crystal  space group  case  expt.  functional  cell volume per atom [Å^3/atom]
L21 Co2MnSi  -  -  volume 11.09 Å³/atom (diffraction)  GGA-PBE  11
HgMo6Se6S2  R-3  -  -  r2SCAN meta-GGA  21
EuAuAs  P6_3/mmc  -  -  r2SCAN meta-GGA  24
ThPt2  P4/nmm  no spin  -  r2SCAN meta-GGA  21
MgTi3C  Pm-3m  -  -  r2SCAN meta-GGA  15
K2SrSnI6  C2  -  -  r2SCAN meta-GGA  48
Lu2Mo2O7  I4_1/a  -  -  r2SCAN+U  12
LiOsO4  C2/m  -  -  r2SCAN+rVV10  10
Fe3Cr7O16  Pm  -  -  r2SCAN+U  10
K2CO3  P63/mmc  -  K2CO3 (P21/c): volume 15.71 Å³/atom (diffraction)  GGA-PBE  17
Na6(C2)(CN2)2  Fmmm  -  -  r2SCAN meta-GGA  14
KInF3  Fm-3m  -  -  r2SCAN meta-GGA  19
HfSiSe  P4/nmm  -  volume 18.27 Å³/atom (diffraction)  r2SCAN+rVV10  18
TiBe3  R-3m  -  -  GGA-PBE  10
ThAl2  Fd-3m  -  ThAl2 (P6/mmm): volume 23.13 Å³/atom (diffraction)  r2SCAN meta-GGA  22
Ra2AgO3  P4_2/mmc  -  -  r2SCAN meta-GGA  20
technetium(IV) chloride (TcCl4)  Cmce  -  TcCl4 (Pbca): volume 24.69 Å³/atom (diffraction)  r2SCAN+rVV10  23
Bi2OS2  P4/nmm  -  -  rev-vdW-DF2  22
Sr2MgO2Br2  I4/mmm  -  -  r2SCAN+rVV10  20
VTcO4  I4_1md  -  -  r2SCAN+U  10
Mn4NiSn4  P63/mmc  -  -  r2SCAN meta-GGA  19
ordered Ta0.5Nb0.5B  Pmmn  -  -  GGA-PBE  11
CeNi2  Imma  -  CeNi2 (Fd-3m): volume 15.87 Å³/atom (diffraction)  GGA-PBE  17
Li3CrCl6  C2/m  -  -  r2SCAN+U  20
Ti2NbMo2Sb4  C2/m  -  -  r2SCAN meta-GGA  21
YHf3N4  Cmmm  -  -  r2SCAN meta-GGA  12
DyPtAl  P-62m  -  -  GGA-PBE  20
TlYF6  Amm2  -  -  r2SCAN meta-GGA  12
K2Co3O5  Pmmn  -  -  r2SCAN+U  13
LaClF2  Cmcm  -  -  r2SCAN meta-GGA  19
Li3La3HgTl2  P-62m  -  -  r2SCAN meta-GGA  28
BeB5P3  P-43m  -  -  GGA-PBE  10